| crystal | space group | case | theory | remark | result | experimental value |
|---|---|---|---|---|---|---|
| YSc2Ge4 | Immm, no. 71 | - | rev-vdW-DF2 | doubtful: it includes the strain energy of another functional's geometry | E_f -0.73 eV atom⁻¹ | - |
| MgCu2SiSSe3 | Cm, no. 8 | Cm ordered phase, 50% dissimilar pairs | HSEsol | - | calculated bandgap 1.93 eV | - |
| CaRhFeGe2 | I-4m2, no. 119 | - | TASK | - | average DOS within approximately ±0.2 eV of the Fermi level 0.800 states/eV per atom; spin polarization near E_F -43.09 %; max. atomic spin moment m_s 2.824 μB | - |
| SnSi7C3Ge5 | R3m, no. 160 | under +2.25% shear between [1-100] and [11-20] | PET-OMat-S (machine-learned potential) | - | energy relative to the unstrained structure 1.374 meV/atom; shear stress 1.092 GPa | - |
| SbIn3O6 | P21/m, no. 11 | - | GGA-PBEsol | doubtful: it relaxed to a cell whose proportions differ from the given one's by over 8% | hole effective mass (harmonic mean over directions) 1.759 mₑ | - |
| Ta3Ir2PdGaAlIn | Pm, no. 6 | uniaxial [001] strain of +1.5%, laterally clamped | GGA-PBEsol | - | average DOS within approximately ±0.2 eV of the Fermi level 0.456 states/eV per atom; energy relative to the unstrained structure 3.332 meV/atom; stress along the uniaxial loading direction (positive for tension) 4.707 GPa | - |
| high-temperature germanium disulfide | - | - | LDA | without LO-TO splitting | highest-frequency Γ mode without LO–TO splitting 451 cm-1 | - |
| famatinite-type In3GaAs4 | I-42m, no. 121 | uniaxial [001] strain of +3%, laterally clamped | GGA-PBEsol | - | energy relative to the unstrained structure 6.092 meV/atom; stress along the uniaxial loading direction (positive for tension) 2.454 GPa | - |
| L10 FeNi | - | - | LDA | - | net spin moment 1.55 μB per atom | Fe0.5Ni0.5 (alloy, Fm-3m): saturation moment per atom = 1.65 μB (magnetisation) |
| Mg8SSe7 | P3m1, no. 156 | - | GGA-PBEsol | - | hole effective mass (harmonic mean over directions) 0.688 mₑ | - |
| Mn2Au5 | C2/m, no. 12 | AFM, alternating (010) planes | r²SCAN | - | reflectance at 589 nm 59.43 %; n(589 nm) 2.250; optical extinction coefficient at a wavelength of 589 nm 3.409; n(193 nm) 1.184; optical extinction coefficient at a wavelength of 193 nm 1.566 | - |
| HfZr4Zn | P4/mmm | - | GGA-PBEsol | - | single-crystal elastic constant C33 127.4 GPa; single-crystal elastic constant C44 49.34 GPa; isotropic Poisson ratio (VRH) 0.351; polycrystalline P-wave velocity 4.262 km/s; transverse wave speed c_T in a polycrystalline solid 2.042 km/s; Debye temperature (elastic) 248.8 K | - |
| nitrous oxide | Pnma, no. 62 | under 2 GPa pressure | r²SCAN+D3(BJ) | - | average volume per atom 12.6 Å³/atom | - |
| Cu2SnTe3 | Cmc21, no. 36 | under biaxial strain of +1% in the (001) plane | r²SCAN | - | average volume per atom 29.2 Å³/atom | - |
| calcium scandate | Pnma, no. 62 | - | r²SCAN | - | average volume per atom 11.8 Å³/atom | volume = 11.80 Å³/atom (diffraction) |
| B6As5Sb | Pm, no. 6 | under biaxial strain of -3% in the (100) plane | GGA-PBEsol | - | hole effective mass (harmonic mean over directions) 0.237 mₑ; energy relative to the unstrained structure 28.46 meV/atom; avg. in-plane stress (+ = tension) -11.07 GPa | - |